* In5SnSb3Te (P1): QSGW minimum direct band gap (QSGW) 0.29 eV
* Cu2HgSiTeS3 (Cm): hybrid DFT (HSE06) calculated Eg^dir 1.28 eV, calculated electronic band gap Eg with SOC included 1.24 eV
* Pt2Ge (I4/mmm): DFT (r2SCAN) elastic shear modulus 57 GPa, elastic modulus (E) 155 GPa
* Y2Ir9B6 (P6/mmm): DFT (r2SCAN) magnetic moment 0.00 μ_B/atom
* ZrPtSn (F-43m): hybrid DFT (HSE06) calculated Eg^dir 2.15 eV
* MnAl2Si (P42nm): DFT (r2SCAN) cell volume per atom 14.8 A^3/atom
* zinc-blende BeSe (F-43m): DD-r2SCANH with spin-orbit coupling DD-r2SCANH minimum direct gap minus fundamental gap 2.00 eV
* Ba3MgNb2O9 (P-3m1): DFT (r2SCAN) static dielectric constant 39.1 [lab value: static permittivity 32 (perovskite, ceramic, 2 mol% Mn added, at 9.9 GHz)]
* NbW5 (130) (Cmmm): r2SCAN+rVV10 surface energy 4.01 J m⁻²
* Cd4BeTe5 (I-4): DFT (r2SCAN) magnetic moment 0.00 μ_B/atom
* Sr3Sc4O9 (R3): DD-r2SCANH with spin-orbit coupling DD-r2SCANH minimum direct gap minus fundamental gap 0.05 eV
* Ti4TaC4 (I4/m): r2SCAN+rVV10 median-to-maximum ratio of the plasma frequencies along the three principal axes 1, solar absorptance αs (flat surface) 48 %, light transmittance τv of a layer of thickness 10 nm under daylight illumination 25 %, quasi-static Q_LSPR (−ε1/ε2) at 633 nm 0.00, optical reflectivity at a wavelength of 633 nm 54 %, difference in reflectivity between polarization directions at a wavelength of 633 nm 8 points
* Sc5GeTe5 (C2/m): r2SCAN+rVV10, harmonic RMS displacement of Te along one axis at 298 K (r2SCAN+rVV10) 0.0929 angstrom
* Hf4CuSi4 (C2/m): DFT (r2SCAN) cell volume per atom 16.3 A^3/atom [lab value: volume 16.43 Å³/atom (296 K, diffraction)]
* KInSe2 (I-42d): HSE06+D3 calculated Eg^dir 2.26 eV, calculated electronic band gap Eg with SOC included 2.23 eV, crystal density 4.27 g/cc, signed distance to the hull of all other phases (positive above) 71 meV per atom [lab value: KInSe2 (C2/c): band gap 2.71 eV (film, UV/visible spectroscopy), optical gap 2.71 eV (at an unstated temperature, from a Tauc plot of absorption, on a film)]
* CaLaZn10 (P6/mmm), (0001) surface: DFT (r2SCAN) surface energy 1.19 J m⁻²
* TeSe (P1): r2SCAN's bands fitted to HSE06's (with spin-orbit coupling) bandgap of the input band structure (HSE06 with SOC) 0.86 eV
* MgCdBr4 (R-3m): r2SCAN+rVV10 cell volume per atom 27.7 A^3/atom
* CsZnPO4 (Pnma): hybrid DFT (HSE06) calculated Eg^dir 6.11 eV
* Li5NbO5 (P-1): DFT (r2SCAN) enthalpy of formation -2.43 eV per atom
* DyPdZn (11-21) (P-62m): DFT (r2SCAN) surface energy 1.19 J m⁻²
* Li3AuTl2 (P4/mmm): DFT (r2SCAN) elastic shear modulus 21 GPa, elastic modulus (E) 53 GPa
* Zr2CuGe4 (Cmcm): r2SCAN+rVV10 magnetic moment 0.00 μ_B/atom
* W3Mo4 (I4/mmm): DFT (r2SCAN) plasma energy ħω_p (r2SCAN) 7.52 eV, 300 K resistivity of 8-nm-wide square nanowires calculated with the r²SCAN functional 17.4 μΩ cm, Ziman resistivity ρe-ph at T = 77 K (r²SCAN) 0.75 μΩ cm, r2SCAN Drude scattering time τ at 300 K 13.4 fs, phonon-limited (1/ρ)(dρ/dT) at T = 300 K from r2SCAN 0.378 % per K, ρ_max/ρ_min over crystal directions in r2SCAN 1.01